RPBE predicts that rock salt EuTe has an isotropic shear modulus of 20.9 GPa, an isotropic Young's modulus of 50.3 GPa, an isotropic Poisson's ratio of 0.203, an elastic constant C11 of 73.1 GPa, an elastic constant C12 of 5.8 GPa and an elastic constant C13 of 5.8 GPa. As measured, it has a C11 of 93.6 GPa (single crystal, 77.6 K, ultrasonic velocities) and a C12 of 6.7 GPa (single crystal, 77.6 K, ultrasonic velocities).
DFT-LDA gives cubic spinel ZnGa2O4 an isotropic shear modulus of 88.3 GPa, an isotropic Young's modulus of 232 GPa, an isotropic Poisson's ratio of 0.312, an elastic constant C11 of 282 GPa, an elastic constant C12 of 166 GPa and an elastic constant C13 of 166 GPa. As measured, ZnGa2O4 (Fd-3m) has a Young's modulus of 227 GPa (polycrystal).
r2SCAN meta-GGA gives portlandite (Ca(OH)2) an isotropic shear modulus of 22.5 GPa, an isotropic Young's modulus of 56.4 GPa, an isotropic Poisson's ratio of 0.254, an elastic constant C11 of 108 GPa, an elastic constant C12 of 34.2 GPa and an elastic constant C33 of 46.8 GPa. Experimentally, it has a shear modulus of 21.2 GPa (single crystal, Brillouin scattering), a Young's modulus of 52.2 GPa (single crystal, Brillouin scattering), a Poisson's ratio of 0.305, a C11 of 99.28 GPa (portlandite), a C12 of 36.18 GPa (portlandite) and a C33 of 33.6 GPa (single crystal, Brillouin scattering).
vdW-DF2 predicts that K2Ca(CO3)2 in R-3m has an isotropic shear modulus of 23.2 GPa, an isotropic Young's modulus of 60.4 GPa, an isotropic Poisson's ratio of 0.302, an elastic constant C11 of 122 GPa, an elastic constant C12 of 39.8 GPa and an elastic constant C13 of 30.1 GPa.
BEEF-vdW predicts that CaZn2 in Imma has an isotropic shear modulus of 21.3 GPa, an isotropic Young's modulus of 54.0 GPa, an isotropic Poisson's ratio of 0.268, an elastic constant C11 of 88.0 GPa, an elastic constant C12 of 13.3 GPa and an elastic constant C13 of 31.3 GPa.
BLYP gives GaV4S8 in F-43m an isotropic shear modulus of 39.3 GPa, an isotropic Young's modulus of 96.1 GPa, an isotropic Poisson's ratio of 0.223, an elastic constant C11 of 99.9 GPa, an elastic constant C12 of 36.7 GPa and an elastic constant C13 of 36.7 GPa.
BEEF-vdW predicts that stibnite Sb2S3 has an isotropic shear modulus of 9.72 GPa, an isotropic Young's modulus of 24.5 GPa, an isotropic Poisson's ratio of 0.261, an elastic constant C11 of 15.6 GPa, an elastic constant C12 of 9.4 GPa and an elastic constant C13 of 7.7 GPa.
rVV10 predicts that orthorhombic LaGaO3 in Pnma has an isotropic shear modulus of 74.3 GPa, an isotropic Young's modulus of 192 GPa, an isotropic Poisson's ratio of 0.292, an elastic constant C11 of 223 GPa, an elastic constant C12 of 101 GPa and an elastic constant C13 of 100 GPa.
vdW-DF-cx predicts that L12 ScAl3 in Pm-3m has an isotropic shear modulus of 73.1 GPa, an isotropic Young's modulus of 173 GPa, an isotropic Poisson's ratio of 0.180, an elastic constant C11 of 187 GPa, an elastic constant C12 of 41.6 GPa and an elastic constant C13 of 41.6 GPa. As measured, ScAl3 (Pm-3m) has a shear modulus of 68 GPa, a Young's modulus of 166 GPa (295 K) and a Poisson's ratio of 0.201.
optB88-vdW predicts that NdPO4 in P21/c has an isotropic shear modulus of 60.3 GPa, an isotropic Young's modulus of 155 GPa, an isotropic Poisson's ratio of 0.289, an elastic constant C11 of 260 GPa, an elastic constant C12 of 69.1 GPa and an elastic constant C13 of 72.2 GPa. Experimentally, it has a shear modulus of 61 GPa (monazite) and a Young's modulus of 157 GPa (monazite).
HSEsol predicts that rock salt HfC has an isotropic shear modulus of 209 GPa, an isotropic Young's modulus of 493 GPa, an isotropic Poisson's ratio of 0.181, an elastic constant C11 of 560 GPa, an elastic constant C12 of 106 GPa and an elastic constant C13 of 106 GPa. As measured, HfC (Fm-3m) has a shear modulus of 193 GPa (300 K), a Young's modulus of 400 GPa (293 K), a Poisson's ratio of 0.18 (298 K), a C11 of 500 GPa (B1 NaCl, 298 K) and a C12 of 114 GPa (B1 NaCl, 298 K).
AM05 predicts that YbTe in Fm-3m has an isotropic shear modulus of 30.3 GPa, an isotropic Young's modulus of 73.6 GPa, an isotropic Poisson's ratio of 0.212, an elastic constant C11 of 116 GPa, an elastic constant C12 of 5.8 GPa and an elastic constant C13 of 5.8 GPa.